First-principles data

## Ba2SnNbO6 (space group P4/mmm)
DFT-PBEsol results
calculated density: 6.841 g/cm³
avg. NN distance rNN: 2.207 Å
unit-cell parameter a: 4.132 Å
c-axis lattice parameter: 8.279 Å
mean bond length between the Sn site and its 6 nearest neighbours: 2.101 Å

## rhombohedral BiTe (bismuth monotelluride) (space group R3̄m)
PBE+D3(BJ) results
calculated density: 8.732 g/cm³
avg. NN distance rNN: 3.204 Å
unit-cell parameter a: 4.810 Å
c-axis lattice parameter: 9.585 Å
min. NN distance for Bi: 3.204 Å
experiment: BiTe (tsumoite, P-3m1): density = 8.16 g/cm³ (measured specific gravity)

## InAl3N3As (space group P3m1)
DFT-PBE results
calculated density: 4.436 g/cm³
avg. NN distance rNN: 2.013 Å
unit-cell parameter a: 3.415 Å
c-axis lattice parameter: 11.59 Å
Al-site bond distance averaged over the first neighbor shell: 1.991 Å

## triclinic In₄NPAs₂ (space group P1), Cm site ordering, fraction of unlike pairs = 54%
DFT-r2SCAN results
calculated density: 5.644 g/cm³
avg. NN distance rNN: 2.385 Å

## orthorhombic KBiNb₂O₆ (space group Amm2)
DFT-PBEsol results
calculated density: 6.691 g/cm³
avg. NN distance rNN: 2.105 Å
unit-cell parameter a: 8.103 Å
unit-cell edge length b: 5.657 Å
c-axis lattice parameter: 5.737 Å
mean bond length between the Nb site and its 6 nearest neighbours: 2.022 Å

## tetragonal CSi₅ (space group I4̄m2)
DFT-PBEsol results
calculated density: 2.579 g/cm³
avg. NN distance rNN: 2.160 Å
unit-cell parameter a: 3.569 Å
c-axis lattice parameter: 15.41 Å
mean bond length between the C site and its 4 nearest neighbours: 2.035 Å

## orthorhombic RuCoPtSi₆ (space group Imm2)
DFT-PBE results
calculated density: 6.571 g/cm³
unit-cell parameter a: 3.877 Å

## hexagonal TaN (tantalum nitride) (space group P6₃/mmc)
DFT-PBEsol results
calculated density: 15.24 g/cm³
avg. NN distance rNN: 2.222 Å
unit-cell parameter a: 2.892 Å
c-axis lattice parameter: 5.866 Å
mean bond length between the Ta site and its 6 nearest neighbours: 2.222 Å
experiment: a = 3.048, c = 4.918 Å (diffraction); TaN (phase not stated): density = 13.7 g/cm³

## orthorhombic CoSi (cobalt monosilicide) (space group Pnma)
DFT-PBEsol results
calculated density: 6.408 g/cm³
avg. NN distance rNN: 2.257 Å
unit-cell parameter a: 5.281 Å
unit-cell edge length b: 2.871 Å
c-axis lattice parameter: 5.950 Å
min. NN distance for Co: 2.257 Å
experiment: CoSi (FeSi type, P213): density = 6.592 g/cm³ (X-ray)

## cubic LaTiO3 (space group Pm-3m)
DFT-PBE results
calculated density: 6.300 g/cm³
avg. NN distance rNN: 2.141 Å
unit-cell parameter a: 3.955 Å
mean bond length between the La site and its 12 nearest neighbours: 2.797 Å
experiment: a = 3.92 Å (diffraction)

## orthorhombic CsLiTa₂O₆ (space group Pmm2)
DFT-PBEsol results
calculated density: 5.579 g/cm³
avg. NN distance rNN: 1.976 Å
unit-cell parameter a: 3.830 Å
unit-cell edge length b: 7.595 Å
c-axis lattice parameter: 6.116 Å
mean bond length between the Cs site and its 12 nearest neighbours: 3.351 Å

## HfTiGa4 (space group Pmmm)
DFT-PBE results
calculated density: 8.141 g/cm³
avg. NN distance rNN: 2.649 Å
unit-cell parameter a: 2.933 Å
unit-cell edge length b: 4.084 Å
c-axis lattice parameter: 8.605 Å
mean bond length between the Ti site and its 14 nearest neighbours: 2.958 Å